At the r2SCAN meta-GGA level, orthorhombic SnCdPbS3 (Imm2) shows a volume per atom of 24.0 Å^3/atom.

According to HSE06 hybrid DFT, tetragonal Zn5NiTi2 (I4/mmm) (-0.5% (110) biaxial strain) has a volume per atom of 14.2 Å^3/atom.

According to HSE06 hybrid DFT, tetragonal WCuRbO4 (I-4) has a volume per atom of 19.7 Å^3/atom.

At the rVV10 level, rhombohedral argon (R-3m) (at a pressure of 2 GPa) shows a volume per atom of 28.2 Å^3/atom.

At the PET-OMat-S (machine-learned potential) level, cubic Fe13Ge3 (Pm-3m) (-1.5% uniaxial deformation along [111]) shows a volume per atom of 11.6 Å^3/atom.

At the HSE06 hybrid DFT level, ScAgSi2 (P4/nmm) shows a volume per atom of 16.8 Å^3/atom.

According to PET-OMat-S (machine-learned potential), CrV2CN2 (Fmmm) has a volume per atom of 8.7 Å^3/atom.

According to DFT-LDA, BaPtGe2 (R-3m) has a volume per atom of 22.6 Å^3/atom.

According to rev-vdW-DF2, tetragonal SiSeS (P-4m2) has a volume per atom of 22.6 Å^3/atom.

According to GGA-PBEsol, Li2CaMgI6 (R3) has a volume per atom of 32.3 Å^3/atom.

According to GGA-PBEsol, cubic GaPtTiLi (F-43m) has a volume per atom of 13.9 Å^3/atom.

At the CHGNet 0.3.0 (machine-learned potential) level, Pt8SeS7 (P1) (-1.6% uniaxial strain along [010]) shows a volume per atom of 17.9 Å^3/atom.

According to MACE-MPA-0 (machine-learned potential), tetragonal ordered In0.25Al0.75P (P-4m2) has a volume per atom of 22.1 Å^3/atom.

At the MACE-MPA-0+D3(BJ) (machine-learned potential) level, trigonal SiP2O6F2 (P-3) (+1.5% (0001) biaxial strain) shows a volume per atom of 12.7 Å^3/atom.

According to HSE06 hybrid DFT, monoclinic CdSn2Pb3S6 (C2/m) has a volume per atom of 25.0 Å^3/atom.

At the GGA-PBEsol level, MnFe3Pd3Ni (Pmm2) shows a volume per atom of 12.8 Å^3/atom.

At the GGA-PBEsol level, orthorhombic Al3CoNb2 (Cmmm) shows a volume per atom of 14.9 Å^3/atom.

At the PET-OMat-S (machine-learned potential) level, Nd2MnReSn2 (P-4m2) shows a volume per atom of 24.3 Å^3/atom.

At the r2SCAN+D3(BJ) level, triclinic C7H6ClNO4S (P-1) (-0.5% uniaxial deformation along [001]) shows a volume per atom of 10.8 Å^3/atom. In experiments on unstrained C7H6ClNO4S (P-1), the volume is 11.39 Å³/atom (298 K, diffraction).

At the GGA-PBEsol level, AgGaSe2 (Ama2) shows a volume per atom of 24.6 Å^3/atom. When AgGaSe2 (I-42d) is measured, the volume is 24.42 Å³/atom (diffraction).

At the DFT-LDA level, rhombohedral Al6Si5 (R-3c) (+1% uniaxial deformation along [0001]) shows a volume per atom of 18.8 Å^3/atom.

At the DFT-LDA level, tetragonal AgTlSe (P4/nmm) shows a volume per atom of 23.2 Å^3/atom. As measured, AgTlSe (Pnma) has a volume of 25.11 Å³/atom (diffraction).

At the GGA-PBEsol level, tetragonal ScAsTe (P4/nmm) shows a volume per atom of 21.3 Å^3/atom.

According to N12, tetragonal Cu2LiSbS4 (I-42m) has a volume per atom of 19.7 Å^3/atom.

According to GGA-PBEsol, tetragonal Pt3CuRh (I4mm) has a volume per atom of 14.2 Å^3/atom.

At the HSE06 hybrid DFT level, YTiVIr2 (I-4m2) shows a volume per atom of 18.3 Å^3/atom.

According to rVV10, triclinic IAtCl2 (P-1) (at a pressure of 0.5 GPa) has a volume per atom of 33.7 Å^3/atom.

According to r2SCAN meta-GGA, NbVF6 (Fm-3m) (remark: not the ground state) has a volume per atom of 16.3 Å^3/atom.

At the HSE06 hybrid DFT level, tetragonal aluminium telluride (I41md) (+1.2% uniaxial deformation along [110]) shows a volume per atom of 35.9 Å^3/atom.

At the r2SCAN meta-GGA level, rhombohedral InLaS2 (R-3m) shows a volume per atom of 29.0 Å^3/atom.

According to GGA-PBEsol, hexagonal HgAuSc4C2 (P-6m2) has a volume per atom of 16.9 Å^3/atom.

According to vdW-DF3-opt2, trigonal CuPd2Pt3 (P-3m1) (at a pressure of 9 GPa) has a volume per atom of 14.1 Å^3/atom.